Calculated properties

a Pourbaix diagram (r2SCAN, with tabulated energies of ions and oxides) run on W5Si3 (space group P4/nmm), pH: 0 finished: energy above the Pourbaix hull at pH = 0 and E = 0.34 V = 3.49 eV per atom, atomic fraction lost to dissolution or gas evolution at pH 0 and 0.34 V (excluding O and H) = 38 %, volume of oxygen-bearing solid decomposition products relative to the original volume at 0.34 V and pH 0 = 2.3